Formula, Symmetry, Method, Formation energy [eV per atom], expt.
Fe3Co3Pt2, Pmmm, DFT (PBEsol), -0.09, -
Cu2Mg, "I4/mmm, #139", vdW-DF-C09, -0.02, Cu2Mg (Fd-3m): formation enthalpy = -35 kJ/mol (by solution calorimetry in liquid aluminium)
AlLiSi, "P4/nmm, #129", DFT (r2SCAN), -0.17, -
IrLaCsO4, "I4mm, #107", DFT (PBE), -1.62, -